Simulation summary

tetragonal intermetallic RhAg4 (I4/m, #87), uniaxial [001] strain of -2.4% / GGA-PBEsol / volume 16 Å³ per atom
hexagonal yttrium cobalt boride (YCo3B2) (P6/mmm, #191), at a pressure of 15 GPa / r²SCAN / lowest optical phonon at the zone centre (negative if imaginary) 181.4 cm⁻¹
cubic intermetallic Mo6PtAl (Pm-3, #200) / PET-OMAD-S (machine-learned potential) / volume 15 Å³ per atom
hexagonal intermetallic YRh2Zn3 (P6/mmm, #191) / GGA-PBEsol / resistivity times mean free path, ρλ (in the basal plane) 14.64 10⁻¹⁶ Ω m² / resistivity times mean free path, ρλ (along c) 8.930 10⁻¹⁶ Ω m² / Poisson's ratio (Hill average) 0.331 / longitudinal speed of sound in a polycrystal 4.923 km/s / transverse speed of sound in a polycrystal 2.473 km/s / elastic Debye temperature 326.5 K
cubic indium copper antimonide (InCuSb) (F-43m, #216) / LDA / volume 21 Å³ per atom
trigonal intermetallic Ca3Cd2 (P-3m1, #164) / LDA / volume 29 Å³ per atom
InAuSb2 (Pmm2), on the lattice of InGaSb2 / HSE / calculated band gap 0.0 eV
NaLuPo2 (R-3m), +0.8% uniaxial strain along [11-20] / DD-PBE0 / calculated smallest direct gap 1.970 eV
monoclinic Au2SiS3 (Cc, #9) / HISS+SOC / calculated band gap 3.1 eV
moncheite (PtTe2), uniaxial [11-20] strain of -1% / HSE / volume 25 Å³ per atom [experimental value: unstrained PtTe2 (P-3m1): volume = 24.43 Å³/atom (diffraction)]
hexagonal intermetallic TiLi2 (P6/mmm, #191) / GGA-PBEsol / lowest optical phonon at the zone centre (negative if imaginary) 105.2 cm⁻¹
NaAuF2 (P63/mmc) / r2SCAN+rVV10 / volume 13 Å³ per atom
monoclinic Cd3PbSeS3 (Cm, #8) / SevenNet-0+D3(BJ) (machine-learned potential) / volume 28 Å³ per atom
trigonal intermetallic Ru3Cu2Ag (P3m1, #156), at the lattice parameters of Ru3Ir2Ag / GGA-PBEsol / density of states within about 0.2 eV of the Fermi level 1.067 states/eV per atom / spin polarisation near the Fermi level -1.52 % / largest spin moment on one atom 0.341 μB / Drude plasma energy (mean over directions) 5.474 eV / Drude plasma energy (in the basal plane) 6.108 eV / Drude plasma energy (along c) 3.911 eV
tetragonal ZnAu2SiTe4 (I-4, #82) / HSE / lattice constant a 6.219 Å / lattice constant c 12.12 Å / density 7.073 g/cm³ / mean distance to the nearest neighbour 2.610 Å
MgPd3Ag2 (P-3m1) / GGA-PBEsol (remark: without LO-TO splitting) / highest zone-center phonon frequency 255 cm⁻¹
monoclinic ZrHfPbCaO6 (Cm, #8) / MS-B86bl / hole mass (harmonic mean over directions) 1.820 m_e
Na2CdSnS4 (I-4) / GGA-PBEsol / lowest optical phonon at the zone centre (negative if imaginary) 67.40 cm⁻¹ / mean electronic relative permittivity 4.631 / long-wavelength refractive index (mean over directions) 2.152 / birefringence (extraordinary less ordinary index) 0.041
monoclinic Au2Rb6IBr3 (C2, #5) / LDA (remark: doubtful) / mean electron effective mass 0.58 electron masses
orthorhombic yttrium germanide (YGe3) (Cmcm, #63), uniaxial [010] strain of +2% / r²SCAN / longest distance from Y to its first shell of neighbours 3.303 Å / mean transverse strain -0.429 %
tetragonal hafnium zirconium tin telluride (HfZrSn2Te8) (I-4m2, #119) / GGA-PBEsol / volume 34 Å³ per atom
tetragonal intermetallic PtNi2Ga (I-4m2, #119) / r²SCAN (remark: doubtful) / lowest optical phonon at the zone centre (negative if imaginary) -229.9 cm⁻¹
trigonal hafnium ruthenium iodide (HfRuI6) (P-31m, #162), (0001)-plane biaxial strain: -0.75% / SCAN / calculated band gap 1.6 eV
orthorhombic intermetallic W2Ag (Fmmm, #69) / EAM (force field) / shear modulus (Hill average) 82.66 GPa / Young's modulus (Hill average) 218.3 GPa / Poisson's ratio (Hill average) 0.320 / longitudinal speed of sound in a polycrystal 4.473 km/s / transverse speed of sound in a polycrystal 2.299 km/s / elastic Debye temperature 299.1 K